Computed values

Calculations on Fdd2 PdF4(010) on C2/m Lu2Si2O7(110) with r2SCAN+rVV10 yield a work of separation of 0.890 J m⁻², a shortest nearest-neighbour distance across the interface of 2.24 Å and an interfacial dipole energy of 2.75 eV.
With r2SCAN+rVV10 with HSE06 band edges, we obtain for the hexagonal PbI$_{2}$(0001) [4H polytype]/trigonal PtS$_{2}$(0001) heterojunction a band offset VBM(PbI$_{2}$) − VBM(PtS$_{2}$) of -0.619 eV and a band offset CBM(PbI$_{2}$) − CBM(PtS$_{2}$) of 0.380 eV.
Calculations on the tetragonal PdS(001)/cubic GeTe(100) heterojunction with r2SCAN+rVV10 with HSE06 band edges yield a band offset VBM(PdS) − VBM(GeTe) of -1.37 eV and a band offset CBM(PdS) − CBM(GeTe) of -0.773 eV.
Calculations on hexagonal TaS$_{2}$(0001)/cubic Cu(111), coincidence cell 2 with r2SCAN+rVV10 yield a work of separation of 1.63 J m⁻², a shortest nearest-neighbour distance across the interface of 2.22 Å and a contact potential of 1.16 eV.
Calculations on trigonal Ni$_{8}$SiP$_{2}$ in P-3 with r2SCAN meta-GGA yield a volume of 10.6 A^3/atom.
Calculations on R-3m SmSI(0001) on P-31m InSiTe3(0001) with r2SCAN+rVV10 yield a work of separation of 0.179 J m⁻², a shortest nearest-neighbour distance across the interface of 3.88 Å and an interfacial dipole energy of -0.0674 eV.
Calculations on the (111) face of full-Heusler Fe$_{2}$MnGe with r2SCAN meta-GGA yield an E$_{surf}$ of 1.71 J m⁻².
Calculations on the orthorhombic Tl$_{2}$BeF$_{4}$(001)/tetragonal CdZnTe$_{2}$(100) [zincblende (110)] heterojunction with r2SCAN+rVV10 with HSE06 band edges yield a band offset VBM(Tl$_{2}$BeF$_{4}$) − VBM(CdZnTe$_{2}$) of -2.22 eV and a band offset CBM(Tl$_{2}$BeF$_{4}$) − CBM(CdZnTe$_{2}$) of 1.32 eV.
With r2SCAN+rVV10, we obtain for Pnma Mg2SiO4(101) on Pm-3m BaSnO3(100) a work of separation of 2.26 J m⁻², a shortest nearest-neighbour distance across the interface of 1.98 Å and an interfacial dipole energy of -0.972 eV.
With r2SCAN+rVV10, we obtain for tetragonal MoO$_{2}$(100)/cubic CdSe(110) (remark: this method failed a lab check: work of separation) a work of separation of 0.594 J m⁻².
With r2SCAN+rVV10, we obtain for Pa-3 PdAs2(100) on P63/mmc YCuO2(11-22) (remark: this method failed a lab check: work of separation) a work of separation of 1.06 J m⁻².
Calculations on the rhombohedral NiCl$_{2}$(0001)/cubic Si(111) heterojunction, coincidence cell 2 with r2SCAN+rVV10 with HSE06 band edges yield a band offset VBM(NiCl$_{2}$) − VBM(Si) of -2.46 eV and a band offset CBM(NiCl$_{2}$) − CBM(Si) of 0.657 eV.
With r2SCAN+rVV10, we obtain for tetragonal RuO$_{2}$(100)/orthorhombic CaTiO$_{3}$(001) (remark: this method failed a lab check: work of separation) a work of separation of 1.84 J m⁻².
Calculations on rhombohedral PdCoO$_{2}$(01-15)/hexagonal CdSe(10-10) with r2SCAN+rVV10 yield a shortest nearest-neighbour distance across the interface of 2.26 Å and an interfacial dipole energy of -0.358 eV.
Calculations on P6/mmm YSi2(10-11) on C2/m Zn2V2O7(110) with r2SCAN+rVV10 (remark: this method failed a lab check: work of separation) yield a work of separation of 1.15 J m⁻².
With r2SCAN+rVV10 with HSE06 band edges, we obtain for 1L ZrS$_{2}$ supported on RuAl(110) (remark: the sheet didn't stay whole; this method failed a lab check: a barrier's change between two contacts, against spectra) an n-type barrier height of 0.595 eV and a p-type barrier height of 1.39 eV.
With r2SCAN+rVV10, we obtain for cubic K$_{2}$O(111)/monoclinic La$_{2}$SiO$_{5}$(100) a work of separation of 0.921 J m⁻², a shortest nearest-neighbour distance across the interface of 2.28 Å and an interfacial dipole energy of -2.17 eV.
With r2SCAN+rVV10 with HSE06 band edges, we obtain for the monoclinic Cu$_{2}$SiSe$_{3}$(010)/tetragonal CuGaSe$_{2}$(110) heterojunction a band offset VBM(Cu$_{2}$SiSe$_{3}$) − VBM(CuGaSe$_{2}$) of 0.380 eV and a band offset CBM(Cu$_{2}$SiSe$_{3}$) − CBM(CuGaSe$_{2}$) of 0.430 eV.
Calculations on the orthorhombic Ca$_{2}$Al$_{2}$O$_{5}$(110)/cubic MgS(100) heterojunction with r2SCAN+rVV10 with HSE06 band edges yield a band offset VBM(Ca$_{2}$Al$_{2}$O$_{5}$) − VBM(MgS) of 0.717 eV and a band offset CBM(Ca$_{2}$Al$_{2}$O$_{5}$) − CBM(MgS) of 2.17 eV.
Calculations on trigonal Fe$_{7}$GaAl$_{4}$ in P-3m1 with r2SCAN meta-GGA yield a volume of 12.6 A^3/atom.
With HSE06+SOC, we obtain for the ZnSe$_{0.6875}$Te$_{0.3125}$–In$_{0.5}$Ga$_{0.5}$P heterointerface grown on In$_{0.625}$Ga$_{0.375}$P(110) a band offset VBM(ZnSe$_{0.6875}$Te$_{0.3125}$) − VBM(In$_{0.5}$Ga$_{0.5}$P) of 0.0190 eV, a calculated band gap E$_{g}$ of ZnSe$_{0.6875}$Te$_{0.3125}$ of 1.88 eV and a calculated band gap E$_{g}$ of In$_{0.5}$Ga$_{0.5}$P of 1.78 eV.
Calculations on C2/m Gd3BiO3(001) on Fd-3m Si(111), fit 2 with r2SCAN+rVV10 yield a shortest nearest-neighbour distance across the interface of 2.96 Å.
With r2SCAN+rVV10 with HSE06 band edges, we obtain for hexagonal ScB$_{2}$(11-20)/cubic FeS$_{2}$(100) (remark: this method failed a lab check: a barrier's change between two metals on one substrate) an n-type barrier height of 0.313 eV and a p-type barrier height of 1.93 eV.
With HSE06+SOC, we obtain for the In$_{0.375}$Al$_{0.4375}$Ga$_{0.1875}$As–In$_{0.375}$Ga$_{0.625}$As heterointerface grown on InP(001) a band offset CBM(In$_{0.375}$Ga$_{0.625}$As) − CBM(In$_{0.375}$Al$_{0.4375}$Ga$_{0.1875}$As) of -0.431 eV, a band offset VBM(In$_{0.375}$Al$_{0.4375}$Ga$_{0.1875}$As) − VBM(In$_{0.375}$Ga$_{0.625}$As) of -0.243 eV, a calculated band gap E$_{g}$ of In$_{0.375}$Al$_{0.4375}$Ga$_{0.1875}$As of 1.28 eV and a calculated band gap E$_{g}$ of In$_{0.375}$Ga$_{0.625}$As of 0.602 eV.
With r2SCAN+rVV10, we obtain for cubic Ni(110)/cubic CdS(110) (remark: this method failed a lab check: work of separation) a work of separation of 2.06 J m⁻².
With r2SCAN with HSE06 band edges, we obtain for K on top of InAlP$_{2}$(110) (remark: this method failed a lab check: a barrier's change between two contacts on one III–V crystal; this method failed a lab check: a barrier's change between two nitrides or other such compounds on Si or Ge) an n-type barrier height of 1.21 eV and a p-type barrier height of 1.02 eV.
Calculations on Fm-3m SrO(100) on I-43m Li3NbO4(100) with r2SCAN+rVV10 with HSE06 band edges yield a band offset VBM(SrO) − VBM(Li$_{3}$NbO$_{4}$) of 0.563 eV and a band offset CBM(SrO) − CBM(Li$_{3}$NbO$_{4}$) of -0.146 eV.
With r2SCAN+rVV10, we obtain for cubic ZrN(100)/cubic Cu(100) a work of separation of 2.23 J m⁻², a shortest nearest-neighbour distance across the interface of 2.26 Å and a contact potential of -2.58 eV.
With r2SCAN+rVV10 with HSE06 band edges, we obtain for Ccce AuSn4(010) on I4/mmm Ba2ZrO4(001) (remark: this method failed a lab check: a barrier's change between two metals on one substrate) an n-type barrier height of 1.75 eV and a p-type barrier height of 2.86 eV.
Calculations on tetragonal Zr$_{5}$Te$_{4}$(110)/hexagonal La(0001) with r2SCAN+rVV10 yield a work of separation of 1.53 J m⁻², a shortest nearest-neighbour distance across the interface of 3.07 Å and a contact potential of 0.200 eV.
With r2SCAN meta-GGA, we obtain for fergusonite yttrium orthoniobate in C2/c a volume of 12.3 A^3/atom. In the lab, YNbO4 (C2/c) shows a volume of 12.36 Å³/atom (diffraction).
Calculations on cubic Mg$_{2}$Ge(111)/rhombohedral YOF(0001) with r2SCAN+rVV10 yield a work of separation of 0.441 J m⁻², a shortest nearest-neighbour distance across the interface of 2.13 Å and an interfacial dipole energy of 1.16 eV.